Calculated properties

Task: estimate the PBEsol result for Cs2PbSe2O8 in R-3m.
Answer: elastic Debye temperature θ<sub>D</sub> 202.9 K

Q: What does PET-OMat-S (machine-learned potential) give for MgGeO<sub>3</sub> ilmenite (uniaxially strained by +0.5% along [0001])?
A: The κ<sub>l</sub>,avg (300 K) is 11.53 W/m-K, the lattice thermal conductivity κ<sub>⊥</sub> (normal to c) at 300 K is 12.45 W/m-K, the lattice thermal conductivity in the c direction at 300 K is 9.699 W/m-K and the Tr(κ<sub>L</sub>)/3 at 300 K with zero isotopic mass variance is 11.79 W/m-K.

Q: What does r²SCAN+D4 give for wurtzite ZnSe in P63mc?
A: The cell volume per atom is 22.5 A^3/atom.
Experimentally, it has a volume of 22.39 Å³/atom (diffraction).

Q: What does LDA give for stannite SnZnCu<sub>2</sub>S<sub>4</sub> (uniaxially strained by +2.25% along [100])?
A: The elastic strain energy is 1.694 meV per atom and the uniaxial stress (tension positive) is 1.314 GPa.